How well do first-principles methods describe 2H-PbI2?

### Lattice constant c
| source | value | notes |
|---|---|---|
| expt. | 6.979 Å | 298 K |
| PBE+D3(BJ) | 6.973 Å | calculated |
| rev-vdW-DF2 | 7.019 Å | calculated |
| r²SCAN+D3(BJ) | 7.085 Å | calculated |
| r²SCAN+rVV10 | 7.066 Å | calculated |

### Formation energy
| source | value | notes |
|---|---|---|
| expt. | -41.85 kcal/mol, or -0.6049 eV/atom | formation enthalpy, CdI2 type, 298 K |
| expt. | -175.48 kJ/mol, or -0.60624 eV/atom | formation enthalpy, 298 K |
| expt. | -175.5 kJ/mol, or -0.6063 eV/atom | formation enthalpy, trigonal, 298 K |
| expt. | -175 kJ/mol, or -0.606 eV per atom | formation enthalpy |
| optB86b-vdW | -0.63 eV/atom | calculated |
| vdW-DF3-opt2 | -0.625 eV/atom | calculated |
| PET-MAD-S 1.6+D3(BJ) (machine-learned potential) | -1 eV/atom | calculated |
| r²SCAN+rVV10 | -0.732 eV/atom | calculated |
| HSEsol | -0.697 eV/atom | calculated |
| PBE+D3(BJ) | -0.946 eV/atom | calculated |
| DFT (r2SCAN) | -0.768 eV/atom | calculated |
| rev-vdW-DF2 | -0.634 eV/atom | calculated |
| vdW-DF-cx | -0.61 eV/atom | calculated |

### Electronic dielectric constant
| source | value | notes |
|---|---|---|
| expt. | 6.1 | in the basal plane, infrared reflectivity |
| PBE+D3(BJ) | 6.27 | calculated |
| DFT (r2SCAN) | 5.66 | calculated |
| r²SCAN+rVV10 shifted to the HSE06 gap | 6.08 | calculated |
| r²SCAN shifted to the HSE06 gap + SOC | 6.66 | calculated |

### Lattice constant a
| source | value | notes |
|---|---|---|
| expt. | 4.558 Å | 2H |
| rev-vdW-DF2 | 4.572 Å | calculated |
| r²SCAN+D3(BJ) | 4.582 Å | calculated |
| r²SCAN+rVV10 | 4.568 Å | calculated |
| PBE+D3(BJ) | 4.559 Å | calculated |

### Cohesive energy
| source | value | notes |
|---|---|---|
| expt. | 140.5 kcal/mol, or 2.031 eV per atom | 298 K |
| expt. | 2.02 eV per atom | heats of formation |
| expt. | 139.7 kcal/mol, or 2.019 eV per atom | - |
| expt. | 1.97 eV per atom | - |
| r²SCAN+rVV10 | 2.74 eV/atom | calculated |
| DFT (r2SCAN) | 2.54 eV/atom | calculated |
| AFQMC on cohesion (with the RPA's size correction) | 2.751 eV/atom | calculated |

### Density
| source | value | notes |
|---|---|---|
| expt. | 6.16 g/cm³ | specific gravity |
| expt. | 6.2 g/cm³ | hexagonal, layered |
| expt. | 6.097 g/cm³ | hexagonal, powder, 298 K, X-ray diffraction |
| expt. | 6.18 g/cm³ | hexagonal |
| HSEsol | 5.97 g/cm³ | calculated |
| DFT (r2SCAN) | 5.64 g/cm³ | calculated |
| PBE+D3(BJ) | 6.1 g/cm³ | calculated |
| vdW-DF3-opt2 | 6.1 g/cm³ | calculated |
| rev-vdW-DF2 | 6.01 g/cm³ | calculated |
| optB86b-vdW | 6.05 g/cm³ | calculated |
| vdW-DF-cx | 6.13 g/cm³ | calculated |
| r²SCAN+D3(BJ) | 5.943 g/cm³ | calculated |
| r²SCAN+rVV10 | 6.03 g/cm³ | calculated |

### Volume
| source | value | notes |
|---|---|---|
| expt. | 41.79 Å³/atom | diffraction |
| PBEsol+D3(BJ) | 37.61 Å³/atom | calculated |
| SevenNet-l3i5+D3(BJ) (machine-learned potential) | 41.99 Å³/atom | calculated |
| rev-vdW-DF2 | 42.38 Å³/atom | calculated |
| vdW-DF-cx | 41.64 Å³/atom | calculated |
| DFT (r2SCAN) | 45.21 Å³/atom | calculated |
| vdW-DF3-opt2 | 41.84 Å³/atom | calculated |
| HSEsol | 42.71 Å³/atom | calculated |
| PET-MAD-S 1.6+D3(BJ) (machine-learned potential) | 42.7 Å³/atom | calculated |
| optB86b-vdW | 42.19 Å³/atom | calculated |
| PBE+D3(BJ) | 41.83 Å³/atom | calculated |
| r²SCAN+rVV10 | 42.35 Å³/atom | calculated |
| DFT (LDA) | 39.13 Å³/atom | calculated |
| PET-OMat-S+D3(BJ) (machine-learned potential) | 41.79 Å³/atom | calculated |
| r²SCAN+D3(BJ) | 42.93 Å³/atom | calculated |

### Static dielectric constant
| source | value | notes |
|---|---|---|
| expt. | 20.8 | - |
| PBE+D3(BJ) | 16.57 | calculated |
| r²SCAN+rVV10 | 16.6 | calculated |

### Band gap
| source | value | notes |
|---|---|---|
| expt. | 2.55 eV | a direct gap, at about 4 K, from the exciton series |
| DFT (LDA) | 1.98 eV | calculated |
| GW (G0W0@PBE) | 3.07 eV | calculated |
| HSE06@PBE | 2.79 eV | calculated |
| MS2 | 2.41 eV | calculated |
| HSEsol | 2.83 eV | calculated |
| OFR2 | 2.40 eV | calculated |
| hybrid DFT (HSE06) | 2.93 eV | calculated |
| rev-vdW-DF2 | 2.12 eV | calculated |
| PBE0 | 3.50 eV | calculated |
| GW (G0W0@LDA) | 3.12 eV | calculated |
| DFT (r2SCAN) | 2.76 eV | calculated |
| DFT (PBEsol) | 2.08 eV | calculated |
| rVV10 | 2.00 eV | calculated |
| DD-r²SCANH with spin-orbit coupling | 2.49 eV | calculated |

### Shear modulus
| source | value | notes |
|---|---|---|
| expt. | 6.59 GPa | CdI2 type, 298 K, Hill average from single-crystal constants, Brillouin scattering |
| r²SCAN+rVV10 | 7 GPa | calculated |